- hexagonal Ga3LaRhRu (P-6m2, No. 187): r2SCAN net magnetic moment μ 0.00 μ_B/atom
- cubic Co2GaSc (Fm-3m, No. 225): r2SCAN shear modulus of elasticity 105 GPa, modulus of elasticity 259 GPa
- monoclinic CaEu3H2N2 (Cm, No. 8): r2SCAN enthalpy of formation -0.93 eV/atom
- cubic Cu3NiS4 (P-43m, No. 215): r2SCAN mass density 4.17 g/cm^3, cohesive energy 3.75 eV/atom, N(EF) 0.533 per eV per atom
- hexagonal Co2Mn3O8 (P63mc, No. 186): r2SCAN+U net magnetic moment μ 0.23 μ_B/atom
- trigonal Ca2S4SnTl2 (P-3m1, No. 164): HSE06 calculated smallest valence-to-conduction band separation at the same k-point 1.99 eV
- hexagonal CuN5Nb4 (P-6m2, No. 187): r2SCAN mean atomic volume 11.4 A^3/atom
- monoclinic O12P3V2 (C2, No. 5): r2SCAN+U (remark: the magnetic order is undecided) net magnetic moment μ 0.06 μ_B/atom
- monoclinic Br3PZn3 (Pm, No. 6): r2SCAN+rVV10 net magnetic moment μ 0.00 μ_B/atom
- monoclinic As2Ba3S8 (C2, No. 5): HSE06, on r2SCAN's cells HSE06 bandgap deformation potential dE_g/dlnV 3.12 eV, HSE06 gap pressure coefficient ∂Eg/∂p -96.0 meV per GPa
- GdCl2 (R3m): r2SCAN+D4 mass density 4.77 g/cm^3
- cubic LaRhTe (F-43m, No. 216): r2SCAN mass density 8.01 g/cm^3, ΔE vs. competing phases 23 meV per atom, cohesive energy 5.14 eV/atom
- rhombohedral Ca2MnMoO6 (R3, No. 146): r2SCAN mass density 4.52 g/cm^3, cohesive energy 5.67 eV/atom
- PSOF7 (P1): r2SCAN mean atomic volume 16.0 A^3/atom
- tetragonal Be2MgO8P2 (P-4, No. 81): HSE06 calculated smallest valence-to-conduction band separation at the same k-point 7.89 eV, mass density 2.70 g/cm^3, ΔE vs. competing phases 45 meV per atom
- MgPd2Sb (Fm-3m): PBE bulk modulus 107 GPa
- Na2CoP (P4/nmm): r2SCAN bulk modulus 20 GPa
- monoclinic CsCuLa2Se6 (C2/m, No. 12): r2SCAN+rVV10 net magnetic moment μ 0.00 μ_B/atom
- orthorhombic CuIrSi (Pnma, No. 62): r2SCAN mass density 11.46 g/cm^3, cohesive energy 5.62 eV/atom, N(EF) 0.179 per eV per atom
- Lu3SbF12 (R3): r2SCAN mass density 4.96 g/cm^3, ΔE vs. competing phases 100 meV per atom, cohesive energy 5.44 eV/atom
- orthorhombic Cd3GaSb3 (Pnma, No. 62): r2SCAN+rVV10 mass density 6.09 g/cm^3, ΔE vs. competing phases 70 meV per atom, cohesive energy 2.24 eV/atom, N(EF) 0.13 per eV per atom
- CsLa2Ti2NbO10 (P4/mmm): PBE calculated band-gap energy 1.69 eV; vs experiment: optical gap = 3.85 eV (Dion-Jacobson layered perovskite, powder, direct-gap Tauc plot, slightly oxygen-deficient, UV-vis reflectance Tauc plot)
- imiterite Ag2HgS2: r2SCAN+D4 mean atomic volume 20.4 A^3/atom; vs experiment: volume = 20.34 Å³/atom (diffraction)
- rhombohedral CaEuLi4Si2 (R-3m, No. 166): r2SCAN+rVV10 shear modulus of elasticity 30.7 GPa, modulus of elasticity 74 GPa